Formula  Space group  System  Method  Remark  Result  observed
rhombohedral BiCrF₆ (bismuth chromium fluoride)  R3̄  -  r2SCAN+rVV10  -  largest spin moment on one atom 2.543 μB  -
tetragonal ordered KLiSe₀.₂₅S₀.₇₅  I4mm  -  PET-OMAD-S (machine-learned potential)  -  shear modulus (Hill average) 17.28 GPa; Young's modulus (Hill average) 42.98 GPa; highest zone-centre vibration of the computed cell 405.4 cm⁻¹; energy of mixing from KLiSe and KLiS in the P4/nmm structure 3.639 meV/atom; Poisson's ratio (Hill average) 0.244; longitudinal speed of sound in a polycrystal 4.718 km/s  -
rhombohedral Ag₈SF₆  R3̄  +1.5% biaxial strain in the (10-10) plane  DFT-r2SCAN  -  volume 16 Å³/atom  -
orthorhombic Hg-Al compound Hg₄Al  Immm  -  DFT-PBEsol  -  energy of formation 0.1 eV/atom  -
BaMoSe4  I41/a  -  DFT-r2SCAN  -  density 4.680 g/cm³; mean distance to the nearest neighbour 2.490 Å; lattice constant a 6.742 Å; lattice constant c 17.15 Å; mean distance from the Se site to its first shell of neighbours 2.316 Å  -
trigonal RbScSbH  P3m1  -  DFT-HSE06  -  computed band gap 2.5 eV  -
tetragonal MgIn₂GeN₄  I4̄2m  -  DFT-r2SCAN  -  volume 14 Å³/atom  -
orthorhombic YZn₂Ge (yttrium zinc germanide)  Amm2  -  r2SCAN+SOC  -  energy of formation -0.4 eV/atom  -
tetragonal Si₃Ni₂  I4/mmm  -  DFT-PBEsol  -  energy of formation -0.2 eV/atom  -
trigonal SrZnCdF₆ (strontium zinc cadmium fluoride)  P312  -1% biaxial strain in the (0001) plane  DFT-r2SCAN  -  energy relative to the unstrained cell 0.778 meV/atom; mean in-plane stress, positive in tension -0.809 GPa  -
HfZrCr2Mo2  Imm2  -  DFT-HSE06  -  energy of formation 0.3 eV/atom  -
orthorhombic NbVN₂ (niobium vanadium nitride)  Imm2  +2.4% uniaxial strain along [001], other dimensions held  DFT-r2SCAN  -  density of states within about 0.2 eV of the Fermi level 0.120 states/eV per atom; energy relative to the unstrained cell 10.10 meV/atom; uniaxial stress, positive in tension 13.54 GPa  -
trigonal In₂GaN₂As  P3m1  +4.5% shear strain between [1-100] and [11-20]  TASK  -  density of states within about 0.2 eV of the Fermi level 0.055 states/eV per atom  -
orthorhombic SnGe₈Pb₃  Pmm2  -  PET-MAD-S 1.6 (machine-learned potential)  -  shear modulus (Hill average) 21.29 GPa; Young's modulus (Hill average) 55.98 GPa; Poisson's ratio (Hill average) 0.315; longitudinal speed of sound in a polycrystal 3.500 km/s; transverse speed of sound in a polycrystal 1.821 km/s; elastic Debye temperature 198.7 K  -
NbAu3  R-3m  -  HSEsol  doubtful: it relaxed to a cell whose proportions differ from the given one's by over 8%  computed band gap 0.0 eV  -
monoclinic SrPb₂O₂I₂  C2/m  +1% biaxial strain in the (001) plane  r2SCAN+rVV10  -  longest distance from I to its first shell of neighbours 3.244 Å; strain normal to the (001) plane -0.926 %  -
hexagonal NaCaCO₃F  P6̄m2  -  TASK  doubtful  hole mass (harmonic mean over directions) 1.638 m_e  -
hexagonal Rh-Ni compound Rh₃Ni  P6̄m2  -  DFT-r2SCAN  not the ground state; doubtful  resistivity from phonons at 300 K (in the basal plane) 14.66 μΩ cm; resistivity from phonons at 300 K (along c) 12.10 μΩ cm; electron-phonon coupling constant λ 0.464; electrons' mean free path at 300 K 3.876 nm  -
rhombohedral KReCl₆ (potassium rhenium chloride)  R3̄  -  r2SCAN+SOC  -  density of states within about 0.2 eV of the Fermi level 0.381 states/eV per atom; largest spin moment on one atom 1.599 μB; largest orbital moment on one atom, in size 0.329 μB  -
orthorhombic MgZn₂O₃ (magnesium zinc oxide)  Imm2  -  DD-r2SCANH  -  computed smallest direct gap 4.137 eV  MgZn2O3 (alloy, P63mc): band gap 3.99 eV (film, optical transmission)
orthorhombic Ba-Sr-Mg compound BaSrMg  Imma  on the lattice of BaCaMg  DFT-PBEsol  -  density of states within about 0.2 eV of the Fermi level 1.351 states/eV per atom; Drude plasma energy (mean over directions) 2.465 eV; resistivity times mean free path, ρλ (mean over directions) 22.44 10⁻¹⁶ Ω m²  -
GdHBr2  P63/mmc  -  r2SCAN+D3(BJ)  doubtful  mean electron mass 9.09 m_e  -
rhombohedral Hf₂GaGe₃ (hafnium gallium germanide)  R3̄m  -  WC  -  computed band gap 0.0 eV  -
orthorhombic ordered Zn₀.₇₅Hg₀.₂₅Se  Amm2  -  DFT-PBEsol  -  energy of formation -0.5 eV/atom  -
Na2CdSnS4  I-4  +3.38% shear strain between [110] and [001]  OFR2  -  shear stress 0.526 GPa  -
rhombohedral Sr₂AuP (strontium gold phosphide)  R3m  -  DFT-PBEsol  -  volume 30 Å³/atom  -
hexagonal Cu-Al compound CuAl₅  P6̄2m  -  DFT-PBEsol  -  volume 15 Å³/atom  -
monoclinic KNa₂TlCl₄ (potassium sodium thallium chloride)  P2/m  -  DFT-PBEsol  -  bulk modulus 23 GPa  -
L21 YCu₂In  -  -  HSE12s  without LO-TO splitting  top optical phonon 187 cm-1  -
tetragonal Mo₂Si (molybdenum silicide)  I4/mcm  -  PBEsol+DMFT  -  largest lasting moment of a d shell in the paramagnet 0.123 μB; largest instantaneous moment of a d shell 1.763 μB; mass enhancement of the quasiparticles 1.118  -
Ta3Nb2N5  P-6m2  -  SevenNet-0 (machine-learned potential)  -  shear modulus (Hill average) 152.4 GPa; Young's modulus (Hill average) 396.6 GPa; elastic constant C11 484.2 GPa; elastic constant C12 218.8 GPa; elastic constant C13 220.0 GPa; elastic constant C33 765.4 GPa  -
VCrPt4  Pmmm  -  DFT-r2SCAN  doubtful  lattice constant a 2.770 Å; lattice constant b 3.768 Å; lattice constant c 8.395 Å; density 16.74 g/cm³; mean distance to the nearest neighbour 2.696 Å; mean distance from Cr to its 12 nearest neighbours 2.741 Å  -